DFT results

When a neutral Si vacancy (14-fold site) in HfTiSi4 (space group F222) (36-atom cell) is calculated with DFT-PBEsol, the mean outward shift of the defect site's first shell of neighbours is -0.028 Å and the largest shift of a host atom is 0.276 Å. When Ga₂AlIn₃N₆ (space group P31m) is calculated with DFT (r2SCAN), the hole mass (harmonic mean over directions) is 0.344 m_e, the shear modulus (Hill average) is 76.79 GPa, the Young's modulus (Hill average) is 199.1 GPa, the highest zone-centre vibration of the computed cell is 708.7 cm⁻¹, the energy of mixing from InGaN2 and InAlN2 in the P3m1 structure is -1.253 meV/atom and the Poisson's ratio (Hill average) is 0.296. When a neutral vacancy on the C sublattice (site 4 of 5) in ordered Sn₀.₂Si₀.₈C (space group R3m) (simulation box of 30 atoms) is calculated with GFN1-xTB (tight binding) (remark: doubtful), the calculated widest gap near the Fermi level is 0.400 eV. When ordered In₀.₅Al₁.₅NAs (space group Pm) is calculated with PET-MAD-S 1.6 (machine-learned potential), the bulk modulus is 95 GPa. When the (11-20) surface of GaAlInP3 (space group P3m1) (5.9 Å film) is calculated with SevenNet-l3i5 (machine-learned potential), the surface energy is 0.71 J/m2. We ran PET-MAD-S 1.6 (machine-learned potential) on Sc2AlRu3 (space group P-3m1) and found that its formation energy is -0.60 eV/atom. When a two-dimensional (2D) nanosheet of ordered AlTe₀.₅Se₀.₅ is calculated with DFT-PBE (remark: doubtful), the ionization energy is 5.13 eV. We ran DFT-PBE on the (101̄0) surface of moncheite (PtTe₂) (thickness t = 7.0 Å) and found that its density of states within about 0.2 eV of the Fermi level is 0.176 states/eV per atom. We ran DFT-PBEsol on ordered Cd₀.₂₅Hg₀.₇₅Te (space group P4̄3m) and found that its energy of mixing from CdTe and HgTe in the F-43m structure is 3.261 meV/atom. When the (100) surface of R-Nb₂O₅ (thickness t = 12.9 Å) is calculated with HSE06@PBE, the calculated band gap is 3.38 eV. When bulk Nb2O5 (orthorhombic T-phase, Pbam) is measured, the band gap is 3.42 eV (powder, UV-vis spectroscopy). We ran revTPSS on a Zn-for-Fe substitution (site 2 of 2) in C14 Fe₂Ta (doped with 12.5% zinc) and found that its density of states within about 0.4 eV of the Fermi level is 0.940 states/eV per atom, its spin polarisation near the Fermi level is 4.73 %, its net spin moment of the cell is 9.654 μB and its largest spin moment on one atom is 1.552 μB. When ZnMgSeTe (space group P3m1) is calculated with rSCAN, the calculated widest gap near the Fermi level is 0.900 eV and the calculated gap between filled and empty levels is 0.900 eV. When the (110) surface of cubic GaAs (thickness t = 10.2 Å) is calculated with DFT (LDA), the ionization energy is 4.98 eV. When the (110) surface of GaAs (F-43m) is measured, the ionisation energy is 5.56 eV ((110) face). When the (100) surface of tetragonal rutile SnO₂ (thickness t = 7.2 Å) is calculated with HSE06@PBE, the calculated band gap is 2.95 eV. Experiment gives SnO2 (P42/mnm) a band gap of 3.7 eV (n-type). We ran DFT-PBE on a two-dimensional (2D) nanosheet of 1T-HfSe₂ (number of layers: 2) and found that its electron affinity is 5.03 eV. When the (010) surface of BiNaS₂ (space group Fdd2) (thickness t = 11.6 Å) is calculated with DFT-PBEsol, the calculated smallest direct gap is 0.907 eV. Measurements on BiNaS2 (alloy, Fm-3m) find a band gap of 1.4 eV (nanostructure, optical absorption). When the (11-20) surface of CaZn2Sb2 (space group P-3m1) (4.4 Å film) is calculated with DFT (LDA), the surface energy is 0.65 J/m2. We ran PET-OMat-S+D3(BJ) (machine-learned potential) on a Ge-for-Ga substitution (site 1 of 4) in ordered GaSe₀.₇₅S₀.₂₅ (space group P3m1) (1 out of 16) and found that its substitution energy is 1.06 eV. We ran DFT-PBEsol on Mo₃CrC₂N₂ (space group P6̄m2) and found that its density of states within about 0.2 eV of the Fermi level is 0.355 states/eV per atom. We ran PW91 on the (010) surface of ordered In₀.₅Ga₀.₂₅Al₀.₂₅Sb (space group Cm) (thickness t = 6.8 Å) (remark: doubtful: it includes the strain energy of another functional's geometry) and found that its surface energy is 0.46 J/m2. We ran hybrid DFT (HSE06) on an In-for-Tl substitution in TlSr₂AsI₂ (space group P6̄m2) (+0.75% biaxial strain in the (0001) plane (indexed on the ordered cell), 1 in 4) and found that its calculated widest gap near the Fermi level is 0.739 eV and its calculated gap between filled and empty levels is 0.739 eV. We ran DFT-PBEsol on the (111) surface of IrAl3 (space group Pm-3m) (13.3 Å film) and found that its work function is 4.45 eV. We ran DFT-PBE on CuCdSeSO₈ (space group Cm) and found that its calculated band gap is 0.00 eV. We ran HSE06@PBE on the (101) surface of Cs2SnBr2I4 (space group I4/mmm) (20.5 Å film) and found that its electron affinity is 5.01 eV. When the (010) surface of B33 NiZr (space group Cmcm) (thickness t = 14.8 Å) is calculated with DFT (r2SCAN), the surface energy is 1.65 J/m2. When hcp Hf is calculated with DFT-PBEsol, the density of states within about 0.4 eV of the Fermi level is 0.886 states/eV per atom. We ran PBE+rVV10L on a neutral Ge vacancy (next to 2 Se and 1 Te) in SnGe3TeSe3 (space group Pm) (32-atom cell) and found that its calculated widest gap near the Fermi level is 0.391 eV and its calculated gap between filled and empty levels is 0.000 eV. When the (10-10) surface of wurtzite GaP (space group P63mc) (10.0 Å film) is calculated with PBE+D3(BJ), the ionization energy is 5.19 eV. Measurements on GaP (F-43m) find an ionisation energy of 6 eV (approximate). When the (11-20) surface of ilmenite-type ZnGeO3 (space group R-3) (5.0 Å film) is calculated with DFT-PBE, the ionization energy is 7.06 eV. When a Zr-for-Ti substitution in Ti₂HfN₃ (space group I4/mmm) (doped with 10% zirconium) is calculated with vdW-DF-cx, the density of states within about 0.4 eV of the Fermi level is 0.374 states/eV per atom. We ran DFT-PBE on ordered Ga₀.₆Al₀.₄P (space group R3m) and found that its calculated smallest direct gap is 1.723 eV. When the (112̄0) surface of SnCdP₂ (space group P3m1) (thickness t = 8.3 Å) is calculated with DFT-PBEsol, the mean distance to the nearest neighbour is 2.475 Å, the distance between the film's outermost nuclei is 7.128 Å and the shortest distance between two atoms is 2.395 Å.